Simulation summary

DFT (PBEsol) run on Mg7Se5Te2 (space group R3m, #160), -1% uniaxial strain along [11-20] finished: average volume per atom = 28.0 Å³/atom
r2SCAN meta-GGA run on K2O4PTl (space group Imm2, #44), +0.75% biaxial strain in the (001) plane finished: average volume per atom = 17.4 Å³/atom
r2SCAN meta-GGA run on AuCu3In5Sn3 (space group Cm, #8) finished: average volume per atom = 22.0 Å³/atom
DFT (PBEsol) run on TaTiAl10 (space group R-3), -1% biaxial strain in the (11-20) plane finished: average volume per atom = 15.8 Å³/atom
r2SCAN meta-GGA run on Ge5Se7Sn2 (space group R-3m, #166), -3% biaxial strain in the (0001) plane finished: average volume per atom = 22.8 Å³/atom
r2SCAN+rVV10 run on Hf5Ta (space group P-62m) finished: average volume per atom = 21.4 Å³/atom
DFT (PBEsol) run on Ge3S3SnTe (space group Amm2, #38) (remark: doubtful: it relaxed to a cell whose proportions differ from the given one's by over 8%) finished: average volume per atom = 22.5 Å³/atom
DFT (PBEsol) run on CaCu2GeTe4 (space group I-4, #82) finished: average volume per atom = 29.9 Å³/atom
MACE-MPA-0 (machine-learned potential) run on LaCuN3 (space group R-3m) finished: average volume per atom = 12.5 Å³/atom
PET-OMat-S (machine-learned potential) run on CoNiTa4 (space group Cmme, #67) finished: average volume per atom = 15.6 Å³/atom
DFT (PBEsol) run on N2V2WZr (space group P4mm, #99) finished: average volume per atom = 11.6 Å³/atom
r2SCAN meta-GGA run on In4GaP4Bi (space group R3m), -1% biaxial strain in the (0001) plane finished: average volume per atom = 26.5 Å³/atom
BEEF-vdW run on Fe3Ti2W (space group P4/mmm, #123) finished: average volume per atom = 13.2 Å³/atom
MACE-MPA-0 (machine-learned potential) run on Ba2LaSbO6 (space group Fm-3m) finished: average volume per atom = 16.7 Å³/atom
r2SCAN meta-GGA run on O10P3Sn2 (space group Cm, #8) finished: average volume per atom = 13.0 Å³/atom
DFT (PBEsol) run on AuIn3N4Sr4 (space group I4mm, #107) finished: average volume per atom = 19.5 Å³/atom
HSE06 hybrid DFT run on C13H11Br2N2Sb (space group Cm), +0.8% biaxial strain in the (001) plane finished: average volume per atom = 15.0 Å³/atom; vs experiment: unstrained C13H11Br2N2Sb (Cm): volume 12.23 Å³/atom (120 K, diffraction)
DFT (PBEsol) run on GeLi2RaSe4 (space group I-42m, #121) finished: average volume per atom = 26.0 Å³/atom
vdW-DF-cx+U run on CLu2 (space group R-3m, #166) finished: average volume per atom = 20.0 Å³/atom
MACE-MPA-0 (machine-learned potential) run on Cu2Ga3Ti3 (space group P-62m, #189) finished: average volume per atom = 15.1 Å³/atom
DFT-LDA run on CuSb3Ti2 (space group P-4m2, #115) finished: average volume per atom = 18.9 Å³/atom; vs experiment: volume 22.18 Å³/atom (diffraction)
MACE-MPA-0 (machine-learned potential) run on AlInNi2 (space group Pmma, #51) finished: average volume per atom = 16.0 Å³/atom
r2SCAN+D3(BJ) run on digallium pentatelluride (space group Cmc2_1, #36) finished: average volume per atom = 32.3 Å³/atom
HSE06+D3(BJ) run on Ga2In2S3Se (space group R3m, #160) finished: average volume per atom = 23.3 Å³/atom